Computed values

formula  space group  case  theory  remark  calculated min. direct gap [eV]  experiment
BeHF  I212121  -  r²SCANh  -  7.728  -
trigonal InSiTe3  #162  ε_biax = +2.4% in the (0001) plane  r²SCAN+D3(BJ)  -  0.957  -
monoclinic BaSe2Te  #9  -  DD-PBE0+SOC  -  2.288  -
tetragonal BaHfN2  #129  -  r2SCAN meta-GGA  -  1.693  smallest direct gap = 2.18 eV (298 K, diffuse reflectance)
rhombohedral Sr3In4O9  #146  -  HSE06 hybrid DFT  -  3.226  -
powellite (calcium molybdenum oxide)  -  ε_biax = +3% in the (110) plane  v2-sregTM  -  3.499  unstrained CaMoO4 (I41/a): band gap = 3.87 eV (powder, optical band gap)
InGaZnO4  R3m  -  HSE06 hybrid DFT  -  3.012  InGaZnO4 (R-3m): band gap = 3.5 eV (single crystal)
orthorhombic Mg3MoP4  #31  -  LAK  -  1.231  -
tetragonal aluminum monophosphide  #136  -1.5% uniaxial strain parallel to [001]  HSE06 hybrid DFT  -  2.854  unstrained AlP (zincblende, F-43m): smallest direct gap = 3.62 eV (298 K)
tetragonal Ag4OBrI  #107  -  r2SCAN meta-GGA  -  1.793  -
Ag3AlGa2O6  C2/m  +2% uniaxial strain along [001]  GW (G0W0@PBEsol)  -  2.220  -
orthorhombic aluminium tetraoxycarbide  #36  biaxially strained by +1% in the (001) plane, cell otherwise fixed  HSE06 hybrid DFT  -  5.218  -
tetragonal magnesium orthogermanate  #121  -  evGW0@r²SCAN  -  7.037  Mg2GeO4 (spinel, Fd-3m): optical gap = 5.1 eV (film, spectroscopic ellipsometry)
rhombohedral Te2P2S  #166  -  DFT-LDA  -  0.675  -
monoclinic Zn2TeSe  #8  ε_biax = +2.4% in the (001) plane  DFT-LDA  -  0.964  unstrained ZnSe0.5Te0.5 (alloy, F-43m): band gap = 2.3 eV
monoclinic HgZnSe2  #8  4 GPa  HSE06 hybrid DFT  -  1.059  -
rhombohedral B4N2PAs  #160  +2.4% uniaxial strain parallel to [11-20]  mBEEF  -  0.704  -
orthorhombic Ga2STe2  #44  -  HSE06 hybrid DFT  -  2.433  -
tetragonal YCuOSe  #129  -  DFT-LDA  -  1.456  optical gap = 2.58 eV (polycrystal, bulk sample)
Hg2SeTe  P3m1  -  HISS+SOC  doubtful: the k-mesh, or the interpolation on it, may be too coarse  0.321  -
Na2InAlSeS3  P1  -  HSE06 hybrid DFT  -  3.529  -
scheelite calcium wolframate  -  -  DD-PBE0  -  6.715  -
monoclinic CaMgTl2I6  #6  -  HISS  -  4.175  -
tetragonal zinc indium telluride  #111  -  HSE06 hybrid DFT  -  1.456  ZnIn2Te4 (phase not stated): smallest direct gap = 1.87 eV (300 K, unpolarized reflection)